Computed values

| Compound | Space group | System | Method | Remark | Result | measured |
|---|---|---|---|---|---|---|
| γ-CuI | F-43m | - | r²SCAN0 | - | lattice constant a 6.061 Å | a = 6.051 Å (marshite, sphalerite type, 299 K, X-ray diffraction) |
| Mn₅Si₃O₁₂ garnet | - | - | r²SCAN+D4 | - | theoretical least direct gap 0.98 eV | - |
| pyrite-type CoSe₂ | - | - | PBE+D3 | - | net magnetic moment 0.25 μB per atom | - |
| CrB-type NbB | No. 63 | - | AM05 | - | longitudinal speed of sound 8.60 km/s; transverse speed of sound 5.30 km/s; Debye temperature 777 K | Debye temperature 566 K (0 K) |
| tetragonal MoSi₂ | - | - | r²SCANh | - | bulk modulus 229 GPa | bulk modulus 188.7 GPa (tetragonal, 298 K, about 95% dense, 5.966 g/cc) |
| AgGaTe2 | I-42d | - | optB86b-vdW | - | lattice constant a 6.361 Å; lattice constant c 12.167 Å | a = 6.301, c = 11.96 Å (chalcopyrite, 298 K) |
| orthorhombic KCN | No. 59 | - | HSE06+D3 | - | theoretical least direct gap 7.12 eV | - |
| delta-NaAsSe₂ | - | - | DFT-r2SCAN | - | volume 26.7 Å³ per atom | volume 26.13 Å³/atom (diffraction) |
| wolframite-type NiWO₄ | - | - | DFT-r2SCAN | - | spin moment of Ni 1.63 μB | ordered moment 2.25 μB (single crystal, for Ni, single-crystal neutron diffraction) |
| orthorhombic Ag₈GeS₆ | - | - | optB88-vdW | it relaxed far from the starting structure | lattice constant a 15.289 Å; lattice constant b 7.518 Å; lattice constant c 10.666 Å | a = 15.147, b = 7.47, c = 10.585 Å (298 K, powder XRD, on the paper's own axes) |
| monoclinic K₂Si₂O₅ | No. 9 | - | HSEsol | - | lattice constant a 16.508 Å; lattice constant b 11.190 Å; lattice constant c 9.938 Å; cell angle β 116.67 degrees | - |
| InTe | Fm-3m | - | DFT-PBE | - | TO phonon at Γ 77.0 cm⁻¹ | - |
| dolomite CaMg(CO3)2 | R-3 | - | BLYP | - | static dielectric constant 8.0 | static permittivity 6.8 (dolomite, mean value for natural mineral) |
| L21 Ru₂MnSi | - | - | DFT-PBE | - | lattice constant a 5.909 Å | a = 5.887 Å (powder) |
| marcasite-type OsP₂ | No. 58 | - | BEEF-vdW | - | lattice constant a 5.129 Å; lattice constant b 5.941 Å; lattice constant c 2.952 Å | a = 5.084, b = 5.874, c = 2.904 Å (120 K, diffraction, on the paper's own axes) |
| bcc Fe | - | - | rev-vdW-DF2 | - | volume 11.1 Å³ per atom | volume 11.76 Å³/atom (298 K, diffraction) |
| orthorhombic OsB₂ | No. 59 | - | optB86b-vdW | - | elastic constant C33 760 GPa; elastic constant C44 193 GPa; elastic constant C66 191 GPa | - |
| ThCr2Si2-type BaPd2As2 | I4/mmm | - | AM05 | - | formation energy -0.77 eV per atom | - |
| NH6AsO4 | I-42d | - | MS2 | - | formation energy -0.89 eV per atom | formation enthalpy -1064.1 kJ/mol, or -0.91905 eV/atom (single crystal, 298.15 K) |
| tellurantimony (Sb₂Te₃) | - | - | PBE0 | - | Debye temperature 132 K | Debye temperature 160 K |
| ScF3 | Pm-3m | - | r²SCAN+D4 | - | volume 16.3 Å³ per atom | volume 16.15 Å³/atom (300 K, diffraction) |
| Pb2O3 | P21/c | on the r2SCAN structure | an optimally tuned hybrid with spin-orbit coupling | - | theoretical least direct gap 2.23 eV | - |
| Y5Sn3 | P63/mcm | - | BEEF-vdW | - | volume 28.7 Å³ per atom | volume 28.03 Å³/atom (diffraction) |
| AlB2-type TiB₂ | No. 191 | - | BEEF-vdW | - | elastic constant C33 448 GPa; elastic constant C44 264 GPa; elastic constant C66 292 GPa | C33 458.1 GPa (single crystal, 300 K), C44 250 GPa (single crystal), C66 302.7 GPa (resonant ultrasound spectroscopy) |
| TlGaTe2 | I4/mcm | - | DFT-r2SCAN | - | longitudinal speed of sound 2.53 km/s; transverse speed of sound 1.44 km/s; Debye temperature 149 K | Debye temperature 155 K (TlSe type) |
| B11 ZrAg | No. 129 | - | DFT (LDA) | - | volume 18.8 Å³ per atom | volume 19.85 Å³/atom (diffraction) |
| tetragonal RbSn₂Br₅ | No. 140 | - | HSE06+D3 | - | theoretical least direct gap 3.21 eV | band gap 3.08 eV (powder, diffuse reflectance) |
| tetragonal LaPd₂As₂ | No. 139 | - | r²SCAN+rVV10 | - | lattice constant a 4.313 Å; lattice constant c 10.390 Å | - |
| cubic ZrTe₃O₈ | No. 206 | structure from r2SCAN with the rVV10 vdW correction | DFT-r2SCAN | - | electronic permittivity 4.51 | - |
| rock-salt SmS | No. 225 | 4f in valence | revPBE | - | net magnetic moment 2.98 μB per atom | - |
| tetragonal Sr₂CuO₂Br₂ | No. 139 | - | DFT-r2SCAN | - | formation energy -2.19 eV per atom | - |
| tetragonal CoGa₃ | No. 136 | - | optB88-vdW | - | net magnetic moment 0.00 μB per atom | - |